Calculated properties

According to r2SCAN, CdSnS2 (space group P-6m2) has a volume of 26.8 Å³ per atom.
At the PET-OMAD-S (machine-learned potential) level, InGaN2 (space group I-42d) shows a bulk modulus of 153 GPa.
At the PBEsol level, MgCdSe2 (space group P-4m2) shows a lowest optical phonon at the zone centre (negative if imaginary) of 54.92 cm⁻¹, a mean lattice thermal conductivity at 300 K of 6.456 W/(m K), a lattice thermal conductivity across the c axis at 300 K of 6.749 W/(m K), a lattice thermal conductivity along the c axis at 300 K of 5.870 W/(m K) and a mean lattice thermal conductivity at 300 K with a single isotope of each element of 6.633 W/(m K).
Experimentally, unstrained SiC (F-43m) has a volume of 10.35 Å³/atom (diffraction). According to MS2, 3C-SiC (space group F-43m) (+1.2% uniaxial strain along [110]) has a volume of 10.4 Å³ per atom.